Calculated properties

SevenNet-l3i5+D3(BJ) (machine-learned potential) gives ThTe3 (space group P21/m) a volume of 33 Å³/atom.

DFT-PBE gives rhombohedral intermetallic RuNi (space group R$\bar{3}$m, no. 166) a volume of 12 Å³/atom.

SevenNet-l3i5 (machine-learned potential) gives orthorhombic vanadium manganese boride VMnB (space group Fmmm, no. 69) a volume of 10 Å³/atom.

DFT-PBEsol predicts that tetragonal intermetallic CsK (space group P4/mmm, no. 123) has a volume of 86 Å³/atom.

DFT-PBEsol gives monoclinic AlB$_{2}$N$_{4}$Sc (space group Pm, no. 6) a volume of 9 Å³/atom.

SevenNet-l3i5 (machine-learned potential) gives L21 AlNbRu$_{2}$ a volume of 15 Å³/atom. Experiment gives it a volume of 14.43 Å³/atom (diffraction).

PET-OMat-S (machine-learned potential) gives orthorhombic AlAs$_{2}$Ga$_{5}$Sb$_{4}$ (space group C222, no. 21) a volume of 28 Å³/atom.

DFT-PBE predicts that rhombohedral cadmium mercury telluride CdHgTe$_{2}$ (space group R3m, no. 160) has a volume of 37 Å³/atom.

PET-MAD-S 1.6+D3(BJ) (machine-learned potential) predicts that trigonal indium gallium phosphide InGaP$_{2}$ (space group P3m1, no. 156) has a volume of 23 Å³/atom.

DFT-r2SCAN predicts that orthorhombic CN$_{3}$Nb$_{2}$V$_{2}$ (space group Imm2, no. 44) has a volume of 10 Å³/atom.

SevenNet-0 (machine-learned potential) gives monoclinic GeO$_{4}$Si (space group P2$_{1}$, no. 4) a volume of 16 Å³/atom.

PET-OMat-S (machine-learned potential) predicts that hexagonal Br$_{3}$CsI$_{3}$Mg$_{2}$Rb (space group P$\bar{6}$m2, no. 187) has a volume of 39 Å³/atom.

DFT-PBE gives orthorhombic titanium niobium silicide TiNbSi$_{4}$ (space group F222, no. 22) a volume of 14 Å³/atom.

CHGNet 0.3.0 (machine-learned potential) gives orthorhombic Al$_{3}$AsP$_{2}$ (space group Imm2, no. 44) a volume of 22 Å³/atom.

PW91 gives cubic strontium tin oxide a volume of 14 Å³/atom. Measurements on SrSnO3 (Pnma) find a volume of 13.07 Å³/atom (diffraction).

PET-OMat-S (machine-learned potential) predicts that monoclinic Cl$_{8}$GePb$_{2}$Sn (space group P2/m, no. 10) has a volume of 28 Å³/atom.